Crystal  Symmetry  Method  Result  lab value
B2 RhAl  Pm-3m  GGA-PBEsol  highest zone-centre vibration of the computed cell 341.7 cm⁻¹; Poisson's ratio (Hill average) 0.284; longitudinal speed of sound in a polycrystal 6.585 km/s; transverse speed of sound in a polycrystal 3.617 km/s; elastic Debye temperature 508.9 K  -
B4As3N  P-43m  GGA-PBEsol  highest zone-centre vibration of the computed cell 807.8 cm⁻¹; energy of mixing from BN and BAs in the F-43m structure 445.5 meV/atom  -
Nb3In  Fm-3m  PET-OMAD-S (machine-learned potential)  highest zone-centre vibration of the computed cell 212.6 cm⁻¹; energy of mixing from Nb and In in the Im-3m structure 74.81 meV/atom  -
CoNi3Si8  Pm-3m  GGA-PBEsol  highest zone-centre vibration of the computed cell 435.8 cm⁻¹  -
Sr3CaO4  Pm-3m  GGA-PBEsol  highest zone-centre vibration of the computed cell 338.1 cm⁻¹; energy of mixing from SrO and CaO in the Fm-3m structure 34.89 meV/atom  -
NaCl-type sodium bromide  -  GGA-PBE  highest zone-centre vibration of the computed cell 136.6 cm⁻¹; Poisson's ratio (Hill average) 0.258; longitudinal speed of sound in a polycrystal 3.332 km/s; transverse speed of sound in a polycrystal 1.904 km/s; elastic Debye temperature 208.6 K  Poisson's ratio = 0.264 (rock salt, 295 K, Hill average of single-crystal constants, ultrasonic pulse), longitudinal speed of sound = 3.355 km/s (rock salt, 295 K, Hill average of single-crystal elastic constants, ultrasonic pulse), transverse speed of sound = 1.885 km/s (298 K), Debye temperature = 224 K (calorimetric, from low-temperature T^3 dependence)
Sr3CaS4  Pm-3m  GGA-PBEsol  highest zone-centre vibration of the computed cell 232.1 cm⁻¹; energy of mixing from SrS and CaS in the Fm-3m structure 21.06 meV/atom  -
Sr2SO  P4/mmm  GGA-PBEsol  highest zone-centre vibration of the computed cell 287.6 cm⁻¹  -
alpha-LiAlO2  R-3m  GGA-PBEsol  highest zone-centre vibration of the computed cell 714.3 cm⁻¹  -
HfZr3Ni4Sn4  P-43m  DFT-LDA  highest zone-centre vibration of the computed cell 241.9 cm⁻¹; energy of mixing from HfNiSn and ZrNiSn in the F-43m structure -0.043 meV/atom  -
AlIn3P4  P-43m  GGA-PBEsol  highest zone-centre vibration of the computed cell 393.4 cm⁻¹; energy of mixing from InP and AlP in the F-43m structure 7.602 meV/atom  -
magnesium cyanamide  C2/m  PET-OMAD-S (machine-learned potential)  highest zone-centre vibration of the computed cell 2123 cm⁻¹  -
Sc3SnC  Pm-3m  GGA-PBEsol  highest zone-centre vibration of the computed cell 533.0 cm⁻¹; Poisson's ratio (Hill average) 0.184; longitudinal speed of sound in a polycrystal 6.801 km/s; transverse speed of sound in a polycrystal 4.233 km/s; elastic Debye temperature 529.7 K  -
CuAg3O2  R-3m  GGA-PBEsol  highest zone-centre vibration of the computed cell 661.1 cm⁻¹; energy of mixing from Cu2O and Ag2O in the Pn-3m structure -18.62 meV/atom  -
Ba2Cl3F  Pn-3m  PET-OMAD-S (machine-learned potential)  highest zone-centre vibration of the computed cell 202.1 cm⁻¹  -